LiRaAs (space group P63/mmc, hexagonal) was studied in r2SCAN+rVV10, where its density ρ equals 5.88 g/cm3, its energy relative to the most stable decomposition products equals -38 meV/atom and its atomization energy per atom equals 3.20 eV per atom. Ga2Cr3O8 (space group C2/m, monoclinic) was studied in DFT-HSE06, where its calculated smallest direct band-gap energy Eg,dir equals 2.05 eV and its density ρ equals 5.00 g/cm3. La2V3O9 (space group P4/mmm, tetragonal) was studied in DFT-r2SCAN, where its volume per atom equals 12 Å^3/atom. Cu2S (space group Cmcm, orthorhombic) was studied in DFT-r2SCAN, where its volume per atom equals 16 Å^3/atom. In experiments on Cu2S (P43212), the volume is 15.02 Å³/atom (diffraction). AgTcF7 (space group P-1, triclinic) was studied in r2SCAN+rVV10, where its largest atom-resolved magnetic moment equals 0.98 μB and its μ0M equals 0.00 T. LiAlO2 (space group P2/m, monoclinic) was studied in DFT-r2SCAN, where its heat of formation equals -2.9 eV per atom. Experiment gives LiAlO2 (phase not stated) a formation enthalpy of -3.084 eV/atom. Within DFT-PBE, ScTaAl3C4 (space group P-6m2, hexagonal) is found to have a shear modulus of elasticity of 142.1 GPa and an E-modulus of 341 GPa. Rb2Li2PtSe3 (space group Immm, orthorhombic) was studied in vdW-DF-cx, where its volume per atom equals 26 Å^3/atom.